Calculated properties

Q: What does MACE-MPA-0 (machine-learned potential) give for 2H-AlP?
A: The average volume per atom is 21 Å3/atom.

Task: estimate the GGA-PBEsol result for W₂CrReO₁₂ [Imm2].
Answer: average volume per atom 13 Å3/atom

Q: What does HSE give for filled skutterudite CeFe₄P₁₂?
A: The calculated energy gap is 1.4 eV.
In experiments on CeFe4P12 (Im-3), the band gap is 0.15 eV (optical spectroscopy).

Task: estimate the DFT-LDA result for WMoS₃Se [P3m1].
Answer: ΔEf -0.9 eV atom⁻¹

Q: What does GGA-PBEsol give for a nanosheet of NbS₂ (-1.5% in-plane uniaxial strain perpendicular to the shortest lattice vector)?
A: The work function is 6.1 eV.

Task: estimate the PET-OMat-S (machine-learned potential) result for hcp Zn [P63/mmc] (at 15 GPa).
Answer: average volume per atom 13 Å3/atom
In experiments on Zn (P63/mmc) at ambient pressure, the volume is 15.21 Å³/atom (diffraction).

Q: What does GGA-PBEsol give for Al₅Co₂MnPtNi [Pm]?
A: The average volume per atom is 12 Å3/atom.

Q: What does PBE+D3(BJ) give for InGa₃Se₃S [P3m1] ((0001) biaxial strain, ε = +0.75%)?
A: The strain component in the direction normal to (0001) is -0.478 %.